Formula & Symmetry & System & measured & Theory & Remark & Result \\
\hline
Be2C & Fm-3m & - & Young's modulus = 314.4 GPa (CaF2 type), Poisson's ratio = 0.1 (ceramic, 298 K, hot pressed, 92% dense, 90-96% pure) & PBE0 & - & isotropic shear modulus 249 GPa; Young's modulus (isotropic average) 538 GPa; isotropic Poisson's ratio 0.0800; C11 613 GPa; C12 13.5 GPa; C13 13.5 GPa \\
β-GaN & - & - & highest zone-centre phonon = 552 cm⁻¹ & LDA & without LO-TO splitting & highest Γ-point phonon frequency 553 1/cm \\
B20 CoSi & #198 & - & formation enthalpy = -100.4 kJ/mol, or -0.5203 eV/atom (298 K) & r²SCAN0 & - & formation energy from the elements -0.30 eV atom⁻¹ \\
monoclinic Bi₂O₃ & - & - & a = 5.849, b = 8.164, c = 7.504 Å (alpha, monoclinic, 300 K, synchrotron powder XRD, on the paper's own axes) & vdW-DF-cx & - & a-axis lattice constant 5.873 angstrom; length of lattice vector b 8.060 angstrom; unit-cell parameter c 7.428 angstrom; lattice angle β 112.33 degrees \\
brown phase BaNd₂CuO₅ & - & - & - & HSE06+D3 & 4f levels left out & calculated direct gap Eg^dir 3.85 eV \\
orthorhombic CaCl₂ & #58 & - & band gap = 10.5 eV (single crystal, XPS and quantum yield) & RPBE & - & calculated band gap Eg 5.45 eV \\
Mn5Si3-type Zr₅Si₃ & - & - & a = 7.885, c = 5.558 Å (Mn5Si3 type) & BEEF-vdW & - & a-axis lattice constant 7.995 angstrom; unit-cell parameter c 5.572 angstrom \\
Rb3Ta2AsS11 & Cc & on the r2SCAN+rVV10 structure & optical gap = 2.21 eV (powder, electronic absorption spectroscopy) & r²SCANh & - & calculated band gap Eg 2.73 eV \\
CsGdHgSe₃ & #63 & - & band gap = 2.53 eV (orthorhombic, single crystal, (001) face) & HSE06, corrected for spin-orbit coupling & - & calculated band gap Eg 2.26 eV \\
MnSiO3 & P21/c & - & bulk modulus = 102 GPa (clinopyroxene P21/c) & PBE & - & bulk modulus K 54 GPa \\
UB₄ & #127 & - & - & rVV10 & - & spin moment per U atom 1.12 μB \\
Eu₉MgB₂₀O₄₁S₂ & #176 & - & - & r2SCAN & - & atomic volume 10.2 Å³/atom \\
altaite (PbTe) & - & structure relaxed with r2SCAN+rVV10 & smallest direct gap = 0.32 eV (rocksalt, 300 K) & r²SCAN0 & - & calculated direct gap Eg^dir 1.90 eV \\
FeV₂O₄ & #227 & - & - & vdW-DF-cx & - & isotropic shear modulus 42.3 GPa; Young's modulus (isotropic average) 118 GPa; isotropic Poisson's ratio 0.398; C11 236 GPa; C12 171 GPa; C13 171 GPa \\
hemimorphite (Zn₄Si₂O₇(OH)₂·H₂O) & - & - & bulk modulus = 70 GPa (hemimorphite, isothermal, Birch-Murnaghan fit with pressure derivative fixed at 4, X-ray diffraction) & MS2 & - & bulk modulus K 85 GPa \\
ZnAl₂O₄ spinel & - & structure relaxed at the r²SCAN level & - & DD-r²SCANH with spin-orbit coupling & - & calculated direct gap Eg^dir 7.75 eV \\
antifluorite Li₂O & - & - & Young's modulus = 140 GPa (ceramic), C11 = 216 GPa, C12 = 25 GPa & vdW-DF3-opt2 & - & isotropic shear modulus 72.8 GPa; Young's modulus (isotropic average) 169 GPa; isotropic Poisson's ratio 0.162; C11 210 GPa; C12 20.4 GPa; C13 20.4 GPa \\
Li2SiO3 & Cmc21 & on the r2SCAN structure & - & DD-r²SCANH & - & calculated direct gap Eg^dir 9.96 eV \\
B2 ScPd & - & - & volume = 17.69 Å³/atom (diffraction) & BEEF-vdW & - & atomic volume 18.4 Å³/atom \\
orthorhombic SrZrO₃ & #62 & - & volume = 13.79 Å³/atom (diffraction) & PBEsol & - & atomic volume 13.7 Å³/atom \\
marcasite-type OsSb₂ & - & - & band gap = 0.2 eV & rVV10 & - & calculated band gap Eg 0.40 eV \\
CoPt3 & Pm-3m & - & volume = 14.06 Å³/atom (diffraction) & revPBE & - & atomic volume 14.9 Å³/atom \\
LiMgVO4 & Cmcm & on the r2SCAN+rVV10 structure & - & r2SCAN & of the electrons alone, at long wavelengths & optical index n 1.85; birefringence 0.0218 \\
perovskite YTiO3 & Pnma & - & a = 5.689, b = 7.609, c = 5.335 Å (293 K, diffraction, on the paper's own axes) & RPBE & - & a-axis lattice constant 5.742 angstrom; length of lattice vector b 7.760 angstrom; unit-cell parameter c 5.377 angstrom \\